Simulation summary

K2NaLiSSe (Pmm2), +0.5% biaxial strain in the (100) plane
functional: HSE
calculated band gap: 3.48 eV

HfScCu (P4/mmm)
functional: HSE12+SOC
calculated band gap: 0.00 eV

chalcopyrite CuBSe₂ (I4̄2d)
functional: HISS+SOC
calculated band gap: 2.71 eV

orthorhombic KNa₂P (Pmmn)
functional: HSE
calculated band gap: 0.86 eV

BaTlS6I (P-6m2)
functional: r²SCAN
calculated band gap: 0.00 eV

trigonal HfMo₂O₈ (hafnium molybdate) (P3̄m1), under biaxial strain of -3.6% in the (0001) plane, other dimensions fixed
functional: r2SCAN+D3(BJ)
calculated band gap: 3.74 eV

hexagonal Mo₄RuAlN₂ (P6̄m2)
functional: r²SCAN
calculated band gap: 0.00 eV

NbMo (Amm2)
functional: r2SCAN+rVV10+SOC
calculated band gap: 0.00 eV

tetragonal WCuAl₄ (I4/mmm)
functional: SCAN
calculated band gap: 0.00 eV

tetragonal Zn₈SeTe₇ (P4̄2m)
functional: HISS
calculated band gap: 2.62 eV

NiAs-type VS (P63/mmc)
functional: PBEsol+DMFT
calculated band gap: 0.00 eV

tetragonal Hf₃ScTi₄Sb₄ (I4mm)
functional: DFT-LDA
calculated band gap: 0.00 eV

rhombohedral Na₂LaTlI₆ (R3)
functional: HSE
calculated band gap: 3.90 eV

BaS3 (Aea2)
functional: HSE
calculated band gap: 2.19 eV
expt.: BaS3 (P-421m): band gap = 2.51 eV (nanostructure, diffuse reflectance)

B1 burnt lime, under biaxial strain of -3% in the (111) plane, other dimensions fixed
functional: TPSS
calculated band gap: 3.74 eV
expt.: unstrained CaO (Fm-3m): band gap = 7.0 eV

orthorhombic B₂S₃ (boron trisulfide) (Cmc2₁)
functional: HSE
calculated band gap: 3.04 eV
expt.: B2S3 (phase not stated): band gap = 3.7 eV

cubic TiTaNbIr (F4̄3m), under biaxial strain of -1.5% in the (001) plane, other dimensions fixed
functional: HSE
calculated band gap: 0.00 eV

trigonal Cd₂SnS₂Se (P3m1), in the unit cell of Pb₂SnS₂Se
functional: HSEsol
remark: doubtful: a control may not isolate what it is meant to, or may not be quite as described
calculated band gap: 0.80 eV

rhombohedral BaBi₂Al₂O₇ (R32), -1.5% (0001) biaxial strain
functional: AM05
calculated band gap: 3.18 eV

monoclinic GeSSe (P2₁/c)
functional: rVV10
calculated band gap: 1.27 eV

M-type lutetium orthotantalate, -1.5% [001] uniaxial strain
functional: HSE
calculated band gap: 5.74 eV

orthorhombic Pt₂Ag₃ (Immm)
functional: r²SCAN
calculated band gap: 0.00 eV

cubic SnP₂ (Pa3̄)
functional: DFT-LDA
calculated band gap: 0.00 eV

monoclinic BiSbTe₃ (P2/m), at 0.5 GPa
functional: r2SCAN+D4
calculated band gap: 0.44 eV